Compound  Symmetry  System  Method  Remark  Top optical phonon [cm⁻¹]  observed
monoclinic Cd4SeTe3  Pm  -  PET-OMAD-S (machine-learned potential)  without LO-TO splitting  175  -
tetragonal Ge13C  I-4m2  +1% isotropic strain within the (001) plane  r2SCAN  without LO-TO splitting  456  -
rhombohedral HgZn4Te5  R3m  -  PBEsol  without LO-TO splitting  195  -
α-CO  -  under an applied pressure of 1 GPa  PET-OMat-S+D3(BJ) (machine-learned potential)  without LO-TO splitting  2140  CO (P213) at ambient pressure: highest zone-centre phonon 2139 cm⁻¹ (Raman scattering)
monoclinic MoCu2  C2/c  -  PBEsol  without LO-TO splitting  267  -
trigonal BaPtTeO6  P312  -  PBEsol  without LO-TO splitting  650  -
Ga5P2As3  C2  on the lattice of In5P2As3  SevenNet-0 (machine-learned potential)  without LO-TO splitting  254  -
W2TaMo3  P4mm  -  PET-OMat-S (machine-learned potential)  without LO-TO splitting  259  -
orthorhombic ZrNb5  Cmmm  -  PBEsol  without LO-TO splitting  183  -
rhombohedral HgSiF6  R-3  -  PBEsol+D3  without LO-TO splitting  712  -
tetragonal Sr2CdO3  I4/mmm  under an applied pressure of 4 GPa  r2SCAN  without LO-TO splitting  502  -
orthorhombic Pd3Zn2Al  Cmmm  in the unit cell of Cu3Zn2Al  HSE06  without LO-TO splitting  332  -
orthorhombic TiRhPtAu  Pmmm  in the unit cell of ZrRhPtAu  HSE06  without LO-TO splitting  173  -
rhombohedral Ba2CoAl  R3m  -  r2SCAN  without LO-TO splitting  275  -
rhombohedral PbBrI  R-3m  -2% isotropic strain within the (0001) plane  rVV10  without LO-TO splitting  136  -
tetragonal Sc8Si5C  I-4  -  r2SCAN  without LO-TO splitting  417  -
hexagonal LaCu2Si3  P6/mmm  -  HSE06  without LO-TO splitting  337  -
rhombohedral Mg2Pb2SnS5  R3m  [0001] axis strained by +2.4%, remaining dimensions unchanged  r2SCAN  without LO-TO splitting  320  -
orthorhombic TaNb3Ni2  Amm2  -1.6% isotropic strain within the (100) plane  PBEsol  without LO-TO splitting  263  -
orthorhombic AgCu3Al4  Cmmm  -  HSE06  without LO-TO splitting  292  -
Cu2Se  C2/m  -  r2SCAN+D3(BJ)  without LO-TO splitting  238  -
rhombohedral Ag2CdSnBr6  R3  in the unit cell of Na2CdSnBr6  PBEsol  without LO-TO splitting  138  -
Ba2TaNO3  Cmcm  -  HSE06  without LO-TO splitting  945  -
tetragonal MgNi2Al  P4/mmm  -  MACE-MPA-0 (machine-learned potential)  without LO-TO splitting  301  -
ZnInGaZrN4  Pm  -  HSE06  without LO-TO splitting  725  -
rhombohedral Hg2Zn3SSe4  R3m  +1.2% isotropic strain within the (11-20) plane  PBEsol  without LO-TO splitting  301  -
cubic Kr  Pm-3n  under an applied pressure of 1.5 GPa  r2SCAN+D3(BJ)  without LO-TO splitting  125  -
tetragonal BaSrSn2N4  I-4  -0.5% uniaxial deformation along [110]  PBEsol  without LO-TO splitting  655  -
trigonal InAl3Sb2P2  P3m1  -  HSE06  without LO-TO splitting  441  -
cubic HfPdAgAl  F-43m  -  LDA  without LO-TO splitting  231  -
orthorhombic VWN  Imma  -  PET-MAD-S 1.6 (machine-learned potential)  without LO-TO splitting  611  -
orthorhombic MgCd2ZnSe4  Pmm2  -  PBEsol  without LO-TO splitting  279  -